{"compound": "Be1 Ga1 P3 Si1", "space_group": "P222", "method": "r²SCAN+rVV10", "average volume per atom [Å3/atom]": 18}
{"compound": "Cs40Na10CrAg9Bi20", "space_group": "P-1", "method": "r2SCAN", "average volume per atom [Å3/atom]": 47}
{"compound": "Be2 Co2 Fe4 Nb1 Sc3", "space_group": "Cm", "method": "BEEF-vdW", "average volume per atom [Å3/atom]": 13}
{"compound": "Gd1 O6 Sc3", "space_group": "Ia-3", "method": "r2SCAN", "average volume per atom [Å3/atom]": 13}
{"compound": "Mg7 Mn5 O16 V4", "space_group": "P-4m2", "method": "r2SCAN", "average volume per atom [Å3/atom]": 10}
{"compound": "Ce2 H6 La1", "space_group": "Immm", "method": "r2SCAN", "average volume per atom [Å3/atom]": 15}
{"compound": "YRuO4", "space_group": "P2/c", "method": "r2SCAN", "average volume per atom [Å3/atom]": 12}
{"compound": "Cs2 F1 Fe1 I5 Sr1", "space_group": "Cm", "method": "r²SCAN+U", "average volume per atom [Å3/atom]": 40}
{"compound": "Al6 N3 O1", "space_group": "C2/m", "method": "r2SCAN", "average volume per atom [Å3/atom]": 12}
{"compound": "Ag1 B1 Se3 Zn1", "space_group": "P6₃/m", "method": "r²SCAN+rVV10", "average volume per atom [Å3/atom]": 23}
{"compound": "Ge1 In2 N4 Zn1", "space_group": "Pna2₁", "method": "r2SCAN", "average volume per atom [Å3/atom]": 13}
{"compound": "KCu2O2", "space_group": "Cmcm", "method": "r²SCAN+U", "average volume per atom [Å3/atom]": 14}
{"compound": "Cr3 K1 O9 Si2", "space_group": "P6₃/mmc", "method": "r2SCAN", "average volume per atom [Å3/atom]": 12}
{"compound": "Ag1 Sb1 Te3", "space_group": "R-3m", "method": "r²SCAN+rVV10", "average volume per atom [Å3/atom]": 28}
{"compound": "Fe5Co4Ge", "space_group": "R-3m", "method": "r2SCAN", "average volume per atom [Å3/atom]": 11}
{"compound": "Fe2 Mo1 O6", "space_group": "Cc", "method": "r²SCAN+U", "average volume per atom [Å3/atom]": 11}
{"compound": "Pd2 S1", "space_group": "I4₁/amd", "method": "r²SCAN+rVV10", "average volume per atom [Å3/atom]": 16}
{"compound": "Na2RhSnO6", "space_group": "P21/c", "method": "r2SCAN", "average volume per atom [Å3/atom]": 11}
{"compound": "Ag1 S2 Sb1", "space_group": "R-3m", "method": "r2SCAN", "average volume per atom [Å3/atom]": 21, "measured": "Ag1 S2 Sb1 (C2/c): volume = 23.17 Å³/atom (diffraction)"}
{"compound": "Cr3 Li2 Si3", "space_group": "P6₃/mcm", "method": "r2SCAN", "average volume per atom [Å3/atom]": 13}
{"compound": "Co1 Ge1 La1", "space_group": "P4/nmm", "method": "r2SCAN", "average volume per atom [Å3/atom]": 21, "measured": "volume = 20.60 Å³/atom (diffraction)"}
{"compound": "Ba1 Co1 O2", "space_group": "P3₁21", "method": "r²SCAN+U", "average volume per atom [Å3/atom]": 17, "measured": "volume = 16.62 Å³/atom (diffraction)"}
{"compound": "Cr1 Li2 N6 Ti3", "space_group": "Pm", "method": "r2SCAN", "average volume per atom [Å3/atom]": 11}
{"compound": "C1 Co1 Nb1", "space_group": "P4/mmm", "method": "r2SCAN", "average volume per atom [Å3/atom]": 12}